First-principles data

| crystal | space group | case | functional | remark | result | measured |
|---|---|---|---|---|---|---|
| Li2CoTiO4 | C2/m | - | HSE | - | largest spin moment on one atom 0.886 μB | - |
| NdAlO3 perovskite | R-3c | - | HSEsol | - | largest spin moment on one atom 2.839 μB | - |
| Zr3Ni3C | Fd-3m | - | GGA-PBE | - | largest spin moment on one atom 0.000 μB | - |
| Sn3CuO4 | R3m | at 1 GPa | DFT-LDA | - | largest spin moment on one atom 0.000 μB | - |
| CdSn3Cu2O6 | P4mm | -1.5% biaxial strain in the (001) plane | PBE+D3(BJ) | doubtful | largest spin moment on one atom 0.129 μB | - |
| Sr2LaRuO6 | R-3 | under biaxial strain of -3% in the (11-20) plane | vdW-DF | - | largest spin moment on one atom 1.921 μB | - |
| Cu2CoSnS4 | Fmm2 | +3% uniaxial strain along [001] | PBE+U | - | largest spin moment on one atom 2.410 μB | - |
| wolframite-type FeWO4 | - | (001)-layered antiferromagnetic order | GGA-PBEsol | - | largest spin moment on one atom 3.461 μB; energy relative to the ferromagnetic start 78.30 meV per Fe atom | FeWO4 (P2/c): ordered moment 4.75 μB (for Fe, at 30 K, by neutron diffraction, on a powder) |
| Li4Ni3O3F4 | I4/mmm | - | r²SCAN | - | largest spin moment on one atom 1.610 μB | - |
| NaKNiF4 | I4mm | +2.4% equibiaxial strain in (001), other strain components zero | GGA-PBEsol | - | largest spin moment on one atom 1.695 μB; energy relative to the unstrained cell 5.279 meV/atom; mean in-plane stress, positive in tension 2.941 GPa | - |
| rutile FeF2 | P42/mnm | +1% biaxial strain in the (001) plane | GGA-PBEsol | - | largest spin moment on one atom 3.440 μB | unstrained FeF2 (rutile, P42/mnm): ordered moment 4.05 μB (powder, for Fe, neutron diffraction) |
| KGdO2 | R-3m | - | GGA-PBEsol | - | largest spin moment on one atom 6.772 μB | - |